Calculated properties

fergusonite GdTaO<sub>4</sub> in C2/c by DD-RSH-CAM → theoretical widest DOS gap near the Fermi level E<sub>F</sub> 6.484 eV, theoretical energy of the lowest unoccupied state relative to the highest occupied state 6.484 eV, highest spin magnetic moment among all atomic sites 6.920 μB
Ga3SeS2, sheet by HSE12s → theoretical widest DOS gap near the Fermi level E<sub>F</sub> 3.178 eV, theoretical energy of the lowest unoccupied state relative to the highest occupied state 3.178 eV
GaAl<sub>3</sub>N<sub>4</sub> (gallium aluminum nitride) in I-42m, neutral point defect Al<sub>Ga</sub>, periodic cell with 40 atoms by r2SCAN+D3(BJ)-ATM → theoretical widest DOS gap near the Fermi level E<sub>F</sub> 3.962 eV, theoretical energy of the lowest unoccupied state relative to the highest occupied state 3.962 eV; vs measured: Al0.75Ga0.25N (alloy, wurtzite, P63mc): band gap 5.25 eV (film, 300 K, deep-UV photoluminescence)
MgZnSe<sub>2</sub> (magnesium zinc selenide) in Cm by DFT-HSE06 → theoretical widest DOS gap near the Fermi level E<sub>F</sub> 2.835 eV, theoretical energy of the lowest unoccupied state relative to the highest occupied state 2.835 eV
In<sub>8</sub>PAs<sub>7</sub> in Pmm2 by DFT-HSE06 → theoretical widest DOS gap near the Fermi level E<sub>F</sub> 0.464 eV, theoretical energy of the lowest unoccupied state relative to the highest occupied state 0.464 eV
ScAlO3 perovskite in Pnma by HLE16 → theoretical widest DOS gap near the Fermi level E<sub>F</sub> 4.555 eV, theoretical energy of the lowest unoccupied state relative to the highest occupied state 4.555 eV
La<sub>2</sub>PdZnO<sub>6</sub> (lanthanum palladium zinc oxide) in R-3, neutral point defect V<sub>La</sub>, periodic cell with 30 atoms by DFT-HSE06 → theoretical widest DOS gap near the Fermi level E<sub>F</sub> 1.522 eV, theoretical energy of the lowest unoccupied state relative to the highest occupied state 1.522 eV, total magnetization of the cell 3 μB, highest spin magnetic moment among all atomic sites 0.727 μB
GeAs<sub>2</sub>, neutral point defect V<sub>Ge</sub> (site 2 of 2) in a sheet, periodic cell with 48 atoms by DFT-HSE06 → theoretical widest DOS gap near the Fermi level E<sub>F</sub> 1.012 eV, theoretical energy of the lowest unoccupied state relative to the highest occupied state 0.542 eV
ScInGaN<sub>3</sub> (scandium indium gallium nitride) in C2, neutral point defect O<sub>i</sub>, periodic cell with 36 atoms by HISS → theoretical widest DOS gap near the Fermi level E<sub>F</sub> 3.864 eV, theoretical energy of the lowest unoccupied state relative to the highest occupied state 3.864 eV
MgCd<sub>5</sub>Se<sub>4</sub>Te<sub>2</sub> in P3m1 by DFT-HSE06 → theoretical widest DOS gap near the Fermi level E<sub>F</sub> 1.082 eV, theoretical energy of the lowest unoccupied state relative to the highest occupied state 1.082 eV
Ge<sub>5</sub>Si<sub>2</sub> in Cm, point defect P<sub>Si</sub> (site 3 of 4), 1 in every 12 substituted by DFT-HSE06 → theoretical widest DOS gap near the Fermi level E<sub>F</sub> 0.648 eV, theoretical energy of the lowest unoccupied state relative to the highest occupied state 0.000 eV
Ca<sub>3</sub>WO<sub>6</sub> (calcium tungsten oxide) in R-3 by HISS → theoretical widest DOS gap near the Fermi level E<sub>F</sub> 5.625 eV, theoretical energy of the lowest unoccupied state relative to the highest occupied state 5.625 eV; vs measured: Ca3WO6 (P21/c): band gap 3.6 eV (powder, diffuse reflectance)
delafossite LaCuO<sub>2</sub>, point defect Cd<sub>Cu</sub>, 12.5% Cd-doped by DFT-r2SCAN → theoretical widest DOS gap near the Fermi level E<sub>F</sub> 1.555 eV, theoretical energy of the lowest unoccupied state relative to the highest occupied state 0.292 eV
KInP<sub>2</sub>S<sub>7</sub> in C2 by DFT (LDA) → theoretical widest DOS gap near the Fermi level E<sub>F</sub> 1.971 eV, theoretical energy of the lowest unoccupied state relative to the highest occupied state 1.971 eV
NaLiTa2S4 in P-3m1, neutral Li vacancy, 72-atom cell by DFT-HSE06 → theoretical widest DOS gap near the Fermi level E<sub>F</sub> 0.887 eV, highest spin magnetic moment among all atomic sites 0.041 μB
LuHCl, point defect O<sub>H</sub> in a sheet, 1 in every 8 substituted by HSE12 → theoretical widest DOS gap near the Fermi level E<sub>F</sub> 3.491 eV, theoretical energy of the lowest unoccupied state relative to the highest occupied state 0.000 eV
CsRbLi<sub>4</sub>Sb<sub>2</sub> (cesium rubidium lithium antimonide) in Pmm2, neutral point defect V<sub>Rb</sub>, periodic cell with 32 atoms by HISS (remark: doubtful: the k-mesh, or the interpolation on it, may be too coarse) → theoretical widest DOS gap near the Fermi level E<sub>F</sub> 1.405 eV, total magnetization of the cell 1 μB, highest spin magnetic moment among all atomic sites 0.080 μB
Pb<sub>3</sub>S<sub>2</sub>Te in C2/c by DFT-r2SCAN → theoretical widest DOS gap near the Fermi level E<sub>F</sub> 0.821 eV, theoretical energy of the lowest unoccupied state relative to the highest occupied state 0.821 eV
ZnCrAlS4 in Imma by HISS → theoretical widest DOS gap near the Fermi level E<sub>F</sub> 2.705 eV, theoretical energy of the lowest unoccupied state relative to the highest occupied state 2.705 eV, highest spin magnetic moment among all atomic sites 2.973 μB
LaLuCu<sub>2</sub>O<sub>2</sub>Se<sub>2</sub> in P4mm, point defect Sb<sub>Se</sub> (site 2 of 2), 1 in every 8 substituted by DFT-PBEsol → theoretical widest DOS gap near the Fermi level E<sub>F</sub> 0.681 eV, theoretical energy of the lowest unoccupied state relative to the highest occupied state 0.000 eV
SrLu<sub>2</sub>O<sub>4</sub> (strontium lutetium oxide) in Cmcm, point defect Ca<sub>Sr</sub>, 1 in every 4 substituted by DFT-HSE06 → theoretical widest DOS gap near the Fermi level E<sub>F</sub> 4.747 eV, theoretical energy of the lowest unoccupied state relative to the highest occupied state 4.747 eV
Cs2PtF4Cl2 in I4/mmm, Ba substituting for Cs, 1 in 8 by HSE03 → theoretical widest DOS gap near the Fermi level E<sub>F</sub> 2.658 eV, theoretical energy of the lowest unoccupied state relative to the highest occupied state 0.000 eV, total magnetization of the cell 0.999 μB, highest spin magnetic moment among all atomic sites 0.150 μB
stibnite Sb<sub>2</sub>S<sub>3</sub>, point defect Br<sub>S</sub> (3-fold site), 1 in every 24 substituted by rVV10 → theoretical widest DOS gap near the Fermi level E<sub>F</sub> 0.978 eV, theoretical energy of the lowest unoccupied state relative to the highest occupied state 0.000 eV; vs measured: undoped Sb2S3 (Pnma): band gap 1.78 eV (direct)
Cd<sub>7</sub>STe<sub>6</sub> in R3m by DFT-HSE06 → theoretical widest DOS gap near the Fermi level E<sub>F</sub> 1.182 eV, theoretical energy of the lowest unoccupied state relative to the highest occupied state 1.182 eV